DFT results

With r²SCAN, we obtain for Hg3Mg3S4Se2 [P3m1, no. 156] a theoretical band gap of 0.6 eV. With r2SCAN+D3(BJ), we obtain for C30H18 [C2/c, no. 15] (pressure: 6 GPa) a theoretical band gap of 0.9 eV. Calculations on CoMn3Pb2V2 [R3m, no. 160] with HSE12s (remark: doubtful) yield a theoretical band gap of 0.8 eV. With HSE, we obtain for rhombohedral AlBiO3 (-1.2% strain applied along the [11-20] axis) a theoretical band gap of 4.1 eV. Calculations on BaC6Ta4 [P4/mmm, no. 123] with HSE yield a theoretical band gap of 0.0 eV. Calculations on W2B [I4/mcm] (at 9 GPa) with HISS+SOC yield a theoretical band gap of 0.0 eV. In the lab, W2B (I4/mcm) at ambient pressure shows a band gap of 0 eV (a metal, no gap). Calculations on GaNZr3 [Cmcm, no. 63] (-1% strain applied along the [001] axis) with GGA-PBEsol yield a theoretical band gap of 0.0 eV. Calculations on CuCo5Ge3 [P63/mcm] with PBEsol+DMFT yield a theoretical band gap of 0.0 eV. Calculations on Ag2AlF6Na [Fm-3m, no. 225] with GGA-PBEsol yield a theoretical band gap of 2.0 eV. With vdW-DF-cx, we obtain for BrClFH3Pb [Pnma, no. 62] a theoretical band gap of 2.5 eV. With HSE03, we obtain for CaCuP [Amm2, no. 38] a theoretical band gap of 0.0 eV. Experimentally, CaCuP (hexagonal, planar Cu-P sheets, P63/mmc) has an optical gap of 2.5 eV (film, optical transmission and reflection). With r²SCAN, we obtain for Mg3Y2Co2 [C2/m] (+4.5% biaxial strain in the (010) plane) a theoretical band gap of 0.0 eV. Calculations on ordered Ba0.5Sr0.5O2 [C2/m, no. 12] (pressure: 16 GPa) with GW (G₀W₀@HSE06) yield a theoretical band gap of 5.0 eV. With PBEsol0, we obtain for ordered In0.5Ga0.5Se0.875Te0.125 [P3m1, no. 156] a theoretical band gap of 1.5 eV. With HSE, we obtain for Ag2GeSTe2 [Cmc21, no. 36] (+1.6% strain applied along the [100] axis) a theoretical band gap of 0.7 eV. Calculations on Ge3SeTe2 [Pmmn] (-1.2% uniaxial strain along [100]) with HSE yield a theoretical band gap of 0.5 eV. With HSE, we obtain for Be2Mg3Se4Te [R3m, no. 160] a theoretical band gap of 2.0 eV. Calculations on C34H44 [P-1, no. 2] (pressure: 4.5 GPa) with r2SCAN+rVV10 yield a theoretical band gap of 1.3 eV. With HSE, we obtain for Al4B2InN7 [R3m, no. 160] a theoretical band gap of 2.2 eV. With HSE, we obtain for ordered AuIn0.5Al0.5S0.5Se1.5 [P1, no. 1] a theoretical band gap of 2.5 eV. With r2SCAN+D3(BJ), we obtain for C10H12N2O8S2 [P-1] (+1% biaxial strain in the (001) plane) a theoretical band gap of 3.8 eV. Calculations on Bi2ClNdO4 [P4/mmm, no. 123] with GGA-PBEsol yield a theoretical band gap of 0.0 eV. Calculations on V2Se3SH2 [Cm] with DD-RSH-CAM yield a theoretical band gap of 1.6 eV. With HSEsol, we obtain for HfRh5 [Cmmm] a theoretical band gap of 0.0 eV.